Simulation summary

Crystal & Space group & Case & experiment & Functional & Remark & Result \\
\hline
Mo0.5W0.5Se2 & P63/mmc & random alloy & Mo0.5W0.5Se2 (monolayer, P63/mmc): optical gap 1.65 eV (monolayer, 12 K, photoluminescence), optical gap 1.57 eV (monolayer, 300 K, photoluminescence) & HSE06 & - & bandgap calculated with spin–orbit coupling (SOC) 1.41 eV; theoretical min. direct gap 1.85 eV; theoretical bowing parameter b of the energy gap 0.02 eV \\
clinopyroxene CaZnGe2O6 & - & La on the Ca site (La_Ca), in the growth that favours it most & - & r2SCAN with HSE06 band edges & - & E_f(q = +1, E_F = E_VBM) -2.68 eV \\
tetradymite-type Bi2Te2Se & R-3m & Sn on the Bi site (Sn_Bi), in the growth that favours it most & - & r2SCAN+rVV10 with HSE06 band edges & - & E_form (E_F at midgap) 0.22 eV \\
Sr2Mg3Cu2 intermetallic & C2/m & (001) surface plane, terminated by a half layer of Mg, with Cu beneath & - & r2SCAN & - & surface energy per unit area 0.71 J/m2 \\
CuAgGa4 intermetallic & P4/mmm & (100) surface plane, CuGa2-terminated, with AgGa2 beneath & - & r2SCAN & - & work function Φ 4.52 eV \\
ZnSeO3 & Pnma & interstitial O & - & HSE06 & further charges may be stable & transition level ε(-2/0) measured from the VBM 2.97 eV; transition level ε(-2/0) measured down from the CBM 2.20 eV \\
Ca5Mg4Rh4 intermetallic & I4/m & (110) surface plane, terminated by a half layer of Ca, with Ca and Rh beneath & - & r2SCAN & - & half the trace of the surface stress tensor (tensile positive) 0.9 N/m \\
low-temperature Co3Sn2(001) & - & Sn-terminated, with 3 Co beneath & - & r2SCAN & - & half the trace of the surface stress tensor (tensile positive) 0.9 N/m \\
Lu4Zr3O12 & P1 & interstitial Lu, in the growth that favours it most & - & r2SCAN with HSE06 band edges & further charges may be stable & E_f(q = -3, E_F = E_VBM) 21.93 eV \\
strontium terbium aluminum selenide Sr2TbAlSe5 & Cmc2_1 & vacant Tb site (Va_Tb) & - & r2SCAN+rVV10 with HSE06 band edges & further charges may be stable; 4f levels left out & transition level ε(-3/-2) measured from the VBM 1.47 eV; transition level ε(-3/-2) measured down from the CBM 0.99 eV \\
aluminum arsenide AlAs & - & antisite Al on the As sublattice (Al_As) & - & HSE06 & - & transition level ε(-2/-1) measured from the VBM 1.80 eV; transition level ε(-2/-1) measured down from the CBM 0.30 eV \\
HfZr5N5 & C2/m & (001) surface, ending in Zr over ZrN and, on the other side, ending in ZrN over ZrN and HfN & - & r2SCAN & - & mean E_surf 2.30 J/m2; average tensile surface stress (τ_11 + τ_22)/2 1.4 N/m \\
Cu2.667Ag0.333AsS4 & Pmn21 & random alloy & - & r2SCAN & - & enthalpy of mixing 7.9 meV per atom; alloy interaction parameter 0.212 eV per shared site; density 4.57 g cm⁻³; relative excess volume V^E/V_Vegard 0.0 % \\
stibnite-type BiSbSe3 & - & Pb on the Bi site (Pb_Bi) & - & HSE06 & - & transition level ε(-1/+1) measured from the VBM 0.47 eV; transition level ε(-1/+1) measured down from the CBM 0.87 eV \\
barium tetragermanate-type BaSi4O9 & P321 & Tb on the Ba site (Tb_Ba), in the growth that favours it most & - & r2SCAN with HSE06 band edges & - & E_form (E_F at midgap) 1.74 eV \\
barium calcium cobalt nitride BaCaCoN2 & C2/m & (001) surface plane, Ba-terminated, with N beneath, from the bulk band edges & - & r2SCAN & The ionisation energy lies outside the usual range, so it may be wrong & valence band maximum below the vacuum level 1.73 eV \\